Simulation summary

According to GGA-PBEsol, tetragonal ordered Cs0.5K0.5TlSe2 [I422, tetragonal] has a volume per atom of 31.1 Å3/atom.
At the MACE-MPA-0 (machine-learned potential) level, CoPtNi2 [I-4m2] shows a volume per atom of 12.3 Å3/atom.
According to r²SCAN, Zn3CdHg2O6 [Cm] has a volume per atom of 12.8 Å3/atom.
At the SevenNet-l3i5 (machine-learned potential) level, Cd2GaNO2 [Cmc21] shows a volume per atom of 15.0 Å3/atom.
At the r2SCAN+D3(BJ) level, rhombohedral SiSbSe3 [R-3, rhombohedral] shows a volume per atom of 26.3 Å3/atom.
At the GGA-PBEsol level, monoclinic Mn8Co2PtFe [Pm, monoclinic] (remark: doubtful) shows a volume per atom of 11.0 Å3/atom.
At the HSEsol level, monoclinic ordered CoPTe0.75Se0.25 [Pc, monoclinic] shows a volume per atom of 15.7 Å3/atom.
At the HSE level, tetragonal MnAgCuSiS4 [I-4, tetragonal] shows a volume per atom of 20.2 Å3/atom.
According to r²SCAN, monoclinic TiZrTe3 [P21/m, monoclinic] has a volume per atom of 27.3 Å3/atom.
At the optPBE-vdW level, triclinic SnCdAg2S2Se2 [P1, triclinic] shows a volume per atom of 27.3 Å3/atom.
According to PET-MAD-S 1.6 (machine-learned potential), rhombohedral PdPtLa2 [R-3m, rhombohedral] has a volume per atom of 27.3 Å3/atom.
According to LDA, Ga2BN3 [Imm2] has a volume per atom of 9.3 Å3/atom.
According to r²SCAN, zircon-type ScAsO4 [I41/amd, tetragonal] has a volume per atom of 11.6 Å3/atom.
At the PET-OMat-S (machine-learned potential) level, Ni2Co4PdPt [Pm] shows a volume per atom of 12.2 Å3/atom.
At the GGA-PBEsol level, tetragonal CoGa3Zr8 [P422, tetragonal] shows a volume per atom of 19.2 Å3/atom.
According to r²SCAN, monoclinic Nb3TaC5 [Cm, monoclinic] has a volume per atom of 12.2 Å3/atom.
At the PET-OMat-S (machine-learned potential) level, rhombohedral ZrYPSe [R3m, rhombohedral] shows a volume per atom of 21.5 Å3/atom.
At the GGA-PBEsol level, double perovskite MoCoSr2O6 [I4/m, tetragonal] shows a volume per atom of 12.0 Å3/atom.
At the LAK level, hexagonal PtCaO3 [P6322, hexagonal] shows a volume per atom of 14.0 Å3/atom. Experiment gives PtCaO3 (Cmcm) a volume of 11.40 Å³/atom (diffraction).
According to HSE, ZrRhAs [F-43m] has a volume per atom of 18.4 Å3/atom.
According to GGA-PBEsol, monoclinic Ni2PtRh5 [Cm, monoclinic] has a volume per atom of 13.1 Å3/atom.
According to PET-OMat-S+D3(BJ) (machine-learned potential), monoclinic ordered W0.5Mo0.5S0.5Se1.5 [P21/m, monoclinic] has a volume per atom of 19.3 Å3/atom.
According to r²SCAN, Fe3PtNi3 [I4mm] has a volume per atom of 12.0 Å3/atom.
According to r²SCAN, tetragonal Sn3Te [P4/mmm, tetragonal] has a volume per atom of 30.0 Å3/atom.